Simulation summary

W<sub>2</sub>NbMo<sub>5</sub> (space group No. 12)
functional: MACE-MPA-0 (machine-learned potential)
minimum optical phonon frequency ω<sub>min</sub> at the Γ point (imaginary modes negative): 130.5 cm⁻¹

Ca<sub>3</sub>GeS<sub>4</sub> (space group No. 25)
functional: LDA
bulk modulus B: 65 GPa

BaAl<sub>2</sub>Se<sub>2</sub>Te<sub>2</sub> (space group No. 66), -1% uniaxial strain parallel to [100]
functional: r²SCAN
static dielectric constant: 10

Sr2AsBr (space group R-3m)
functional: r²SCAN
remark: without LO-TO splitting
highest-frequency Γ mode without LO–TO splitting: 160 cm⁻¹

PbSc2S4 (space group R-3m)
functional: rVV10
minimum optical phonon frequency ω<sub>min</sub> at the Γ point (imaginary modes negative): 60.11 cm⁻¹

Pb3CGe2 (space group I-4m2)
functional: LDA
heat of formation: 0.8 eV atom⁻¹

TaAu<sub>4</sub> (space group No. 12)
functional: HISS
computed E<sub>gap</sub>: 0.0 eV

HfVAl<sub>2</sub> (space group No. 123)
functional: HSE06
minimum optical phonon frequency ω<sub>min</sub> at the Γ point (imaginary modes negative): 106.5 cm⁻¹

Ti<sub>4</sub>MoWAl<sub>6</sub> (space group No. 12)
functional: r²SCAN+D3(BJ)
heat of formation: -0.4 eV atom⁻¹

KNa2Au3C6 (space group C2/m)
functional: GGA-PBEsol
heat of formation: 0.3 eV atom⁻¹

PdAuSb<sub>2</sub> (space group No. 164)
functional: GGA-PBEsol
volume: 22 Å^3/atom

alpha-elemental tin (space group No. 227), (110)-plane biaxial strain: -1%
functional: HSE06
minimum optical phonon frequency ω<sub>min</sub> at the Γ point (imaginary modes negative): 197.4 cm⁻¹

V3Cu2 (space group I4/mmm)
functional: LDA
volume: 12 Å^3/atom

CdAlSbO (space group No. 8)
functional: vdW-DF3-opt1
computed E<sub>gap</sub>: 0.0 eV

rock-salt NbC (space group Fm-3m)
functional: HSE06
volume: 11 Å^3/atom
experiment: volume 11.16 Å³/atom (diffraction)

Li<sub>2</sub>MgGeSeS<sub>3</sub> (space group No. 1)
functional: HSE06
computed E<sub>gap</sub>: 3.8 eV

Mg<sub>3</sub>ZnO<sub>2</sub>S<sub>2</sub> (space group No. 5)
functional: GGA-PBEsol
arithmetic mean of the Voigt and Reuss shear moduli: 27.77 GPa
polycrystalline Young's modulus (Hill): 75.36 GPa
frequency of the highest optical mode at Γ in the computed cell: 510.9 cm⁻¹
excess enthalpy over a mechanical mixture of I-42d Zn<sub>2</sub>OS and I-42d Mg<sub>2</sub>OS: -1.944 meV/atom
ν<sub>VRH</sub>: 0.357
longitudinal wave speed c<sub>L</sub> in a polycrystal: 6.407 km s⁻¹

CsScSTe (space group No. 160)
functional: PET-OMat-S (machine-learned potential)
bulk modulus B: 36 GPa

CaZrIr2 (space group P4/mmm)
functional: HSE06
remark: doubtful
D(E) averaged from about 0.2 eV below to about 0.2 eV above E<sub>F</sub>: 0.311 states/eV per atom
mean magnitude of the group velocity on the Fermi surface: 6.255 10⁵ m/s

CsKBe<sub>2</sub>Br<sub>6</sub> (space group No. 8), (100)-plane biaxial strain: +0.75%
functional: r²SCAN
a: 14.08 Å
unit-cell parameter b: 7.477 Å
unit cell dimension c: 6.214 Å
volumetric mass density: 3.398 g/cm³
mean NN distance: 2.434 Å
shortest Br–X distance (X in the first shell): 2.150 Å

NaCuHgSnSe<sub>4</sub> (space group No. 82)
functional: r²SCAN
computed minimum direct band gap: 0.240 eV

LaAgSeS (space group P3m1)
functional: GGA-PBEsol
bulk modulus B: 60 GPa

RbNaCu2Se2 (space group P-3m1)
functional: GGA-PBEsol
minimum optical phonon frequency ω<sub>min</sub> at the Γ point (imaginary modes negative): 44.60 cm⁻¹

SrMgAu2Ga2 (space group P-3m1)
functional: HSE06
volume: 22 Å^3/atom

PdNiSi<sub>2</sub> (space group No. 8)
functional: HSE06
remark: doubtful: it includes the strain energy of another functional's geometry
heat of formation: -0.3 eV atom⁻¹

KCdSbBrF<sub>5</sub> (space group No. 1)
functional: HSE06
volume: 23 Å^3/atom

stannic fluoride (space group No. 217), at 6 gigapascals
functional: r²SCAN+D3(BJ)
remark: without LO-TO splitting
highest-frequency Γ mode without LO–TO splitting: 611 cm⁻¹

CrWCl<sub>4</sub>F<sub>2</sub> (space group No. 2)
functional: GGA-PBEsol
volumetric mass density: 4.417 g/cm³
mean NN distance: 2.162 Å
a: 5.772 Å
unit-cell parameter b: 5.813 Å
unit cell dimension c: 6.056 Å
average distance from F to its 2 nearest neighbors: 1.972 Å

MgZnCd<sub>2</sub>Te<sub>4</sub> (space group No. 8), (010)-plane biaxial strain: +3%
functional: r²SCAN
volume: 34 Å^3/atom

Mn<sub>4</sub>Fe<sub>2</sub>AlPb (space group No. 139)
functional: HSE06
computed E<sub>gap</sub>: 0.0 eV

TiNb<sub>2</sub>Mn<sub>3</sub> (space group No. 123)
functional: r²SCAN
heat of formation: 0.0 eV atom⁻¹

HfGe (space group No. 194), initial structure: wurtzite
functional: PET-OMAD-S (machine-learned potential)
relative energy E<sub>rel</sub> (reference: Fm-3m structure): 475.1 meV/atom